Calculated properties

Q: What does HSE06+D3 give for Xe (#194) (at a pressure of 3 GPa)?
A: The frequency of the lowest Γ-point optical mode (negative values denote imaginary frequencies) is 34.41 1/cm.

Q: What does DFT-r2SCAN give for CaAg2Zn2 (#139) (remark: without LO-TO splitting)?
A: The highest optical phonon frequency at Γ is 209 1/cm.

Q: What does DFT-r2SCAN give for Ti3AlB4 (#47)?
A: The calculated bandgap energy is 0.0 eV.

Q: What does Stillinger-Weber (force field) give for Cd2HgZnS4 (#160) (+3% strain along the [1-100] axis, no transverse cell relaxation) (remark: without LO-TO splitting)?
A: The highest optical phonon frequency at Γ is 429 1/cm.

Q: What does DFT-r2SCAN give for α-PbO2-type GeO2 (#60) ([001]–[010] shear strain: +1.8%)?
A: The frequency of the lowest Γ-point optical mode (negative values denote imaginary frequencies) is 195.6 1/cm.

Q: What does WC give for Ge3Si6C (#8) (uniaxial [001] strain of +1.5%)?
A: The calculated bandgap energy is 0.0 eV.

Task: estimate the WC result for Be2Hg4TeSe5 (#8) ((001) in-plane biaxial strain of -3%) (remark: doubtful: the gap is so narrow that the bands may be crossed or inverted).
Answer: calculated bandgap energy 0.1 eV

Task: estimate the r²SCAN+D3(BJ) result for Sc2Se3 (#148).
Answer: hole eff. mass (directional harmonic avg.) 0.339 m₀

Task: estimate the PET-OMAD-S (machine-learned potential) result for TiB3N4 (#6).
Answer: frequency of the lowest Γ-point optical mode (negative values denote imaginary frequencies) 186.0 1/cm

Task: estimate the PET-OMat-S+D3(BJ) (machine-learned potential) result for ordered In0.5Ga0.5Te (#156) ((0001) in-plane biaxial strain of +2.4%).
Answer: atomic volume 33 A^3/atom

Q: What does HSE06+D3 give for PoSe2 (#12) (remark: doubtful: the cell's symmetry or starting geometry may have kept it from a lower structure)?
A: The calculated Eg^dir is 1.556 eV.

Task: estimate the DFT-r2SCAN result for Hf2NbSi (P4/mmm) (on the lattice of Hf2NbGa).
Answer: calculated bandgap energy 0.0 eV

When unstrained SnS (orthorhombic (GeS-type, Pnma)) is measured, the band gap is 1.16 eV (single crystal, 20 K, x-polarised optical absorption).
Task: estimate the RS-DDH result for SnS (Pnma) (-1.2% uniaxial strain along [001]).
Answer: calculated bandgap energy 0.8 eV

Task: estimate the DFT-r2SCAN result for CsMgAgS2 (Cmme) (+1.5% biaxial strain in the (010) plane).
Answer: frequency of the lowest Γ-point optical mode (negative values denote imaginary frequencies) 30.90 1/cm

Q: What does OFR2 give for TiAgGa2 (#123)?
A: The ΔEf is -0.3 eV per atom.

Q: What does DFT-PBEsol give for CdAl4P4Te (R3m)?
A: The atomic volume is 23 A^3/atom.